| Crystal | Symmetry | System | Functional | Remark | Highest zone-center phonon frequency [cm-1] | experiment |
|---|---|---|---|---|---|---|
| cubic PbZn3Te4 | P-43m | - | HSE | without LO-TO splitting | 155 | - |
| monoclinic Ag6AsPS8 | Pm | - | r²SCAN | without LO-TO splitting | 514 | - |
| monoclinic Ag2CdGeSeTe3 | Cm | +1% uniaxial strain along [100] | r²SCAN | without LO-TO splitting | 238 | - |
| triclinic AgCuCdSnSeS3 | P1 | - | r²SCAN | without LO-TO splitting | 316 | - |
| CoPd8 | I4/mmm | - | GGA-PBEsol | without LO-TO splitting | 216 | - |
| hexagonal Hf4InAl | P-6m2 | - | GGA-PBEsol | without LO-TO splitting | 278 | - |
| orthorhombic HfMo2N2 | Immm | - | HSE | without LO-TO splitting | 613 | - |
| VO | R-3m | - | r²SCAN | without LO-TO splitting | 457 | - |
| cubic TaFeCoPb | F-43m | - | HSE | without LO-TO splitting | 185 | - |
| CsO | Cmce | +2.25% uniaxial strain along [010], other dimensions held | r²SCAN | without LO-TO splitting | 818 | unstrained CsO (Immm): highest zone-centre phonon 742 cm⁻¹ (by Raman scattering) |
| tetragonal HfTi2Au | P4/mmm | - | HISS | without LO-TO splitting | 247 | - |
| orthorhombic Sc3SnTe2 | Immm | - | HSE | without LO-TO splitting | 221 | - |